Simulation summary

Formula; Space group; System; Method; Energy of formation [eV per atom]; experimental value
MnSmCsSe3; Cmcm, orthorhombic; -; r2SCAN+rVV10; -1.69; -
G-phase Co16Zr6Si7; -; -; r2SCAN meta-GGA; -0.60; -
Pd3Ni7; C2/m, monoclinic; -; OFR2; 0.04; -
TbPt2Sn; P63/mmc; -; r2SCAN meta-GGA; -1.09; -
cobalt monoarsenide (CoAs); Pnma, orthorhombic; -; r2SCAN meta-GGA; -0.19; formation enthalpy = -40.6 kJ/mol (298.15 K)
bismuth tungsten oxide (Bi2WO6); C2/m, monoclinic; -; r2SCAN meta-GGA; -1.82; Bi2WO6 (Pca21): formation enthalpy = -1441 kJ/mol (oxide-melt solution calorimetry)
VMgO3; Cmcm, orthorhombic; -; HSE06 hybrid DFT; -2.78; -
Co16Zr6Ge7; Fm-3m, cubic; -; r2SCAN meta-GGA; -0.40; -
AlCo4Ge3; R3, rhombohedral; -; r2SCAN meta-GGA; -0.16; -
CdBaPF; P4/nmm, tetragonal; -; r2SCAN meta-GGA; -2.05; -
V2Sc4O9; P-3c1, trigonal; -; r2SCAN+U; -3.42; -
Fe4YGe2; P42/mnm, tetragonal; -; r2SCAN meta-GGA; -0.27; -
Mg4HgSe5; R3m; -; HSE06 hybrid DFT; -1.19; -
DyTlSe2; R-3m, rhombohedral; -; HSE06 hybrid DFT; -1.56; -
CuMnZr4; P4/mcc, tetragonal; -; r2SCAN meta-GGA; -0.05; -
Ba3Nb2O18P4; P-1, triclinic; -; r2SCAN+rVV10; -2.96; -
α-anhydrous magnesium chloride; R-3m, rhombohedral; -; r2SCAN meta-GGA; -2.16; formation enthalpy = -641.83 kJ/mol, or -2.2174 eV/atom (298 K)
AlSiCN; Pmm2, orthorhombic; -; r2SCAN+rVV10; -0.81; -
Ta2Sr3O8; C2/m, monoclinic; spin polarisation off; HSE06 hybrid DFT; -3.04; -
monoclinic gallium sesquiselenide; -; -; HSE06 hybrid DFT; -0.70; Ga2Se3 (cubic, F-43m): formation enthalpy = -408.8 kJ/mol (298 K)
GaCdCuS3; Cm, monoclinic; -; HSE06+D3; -0.70; -
Al3Dy; R-3m, rhombohedral; -; r2SCAN meta-GGA; -0.47; -
wurtzite aluminium nitride; P63mc, hexagonal; -; r2SCAN+rVV10; -1.68; formation enthalpy = -318 kJ/mol, or -1.648 eV/atom (hexagonal, 298 K)
Cr5B2P; I4/mcm, tetragonal; -; DFT (PBEsol); -0.54; -
Mn9Cu6O20; Cm, monoclinic; -; r2SCAN+U+rVV10; -1.57; -
AlCr4GeC2; P-6m2, hexagonal; -; r2SCAN meta-GGA; -0.07; -
Ni2Fe5; C2/m, monoclinic; -; DFT (PBEsol); 0.08; -
Magnéli phase V6O11; -; -; r2SCAN+U; -2.49; formation enthalpy = -4096.8 kJ/mol (298 K)
RhRu7; P-6m2, hexagonal; -; r2SCAN meta-GGA; 0.00; -
K3NaSn3Se8; P4/nbm; -; r2SCAN+rVV10; -0.92; -
YBaF5; C2/c, monoclinic; -; r2SCAN meta-GGA; -4.38; -
Sn2ZrSe4; Pbam, orthorhombic; -; r2SCAN+rVV10; -0.91; -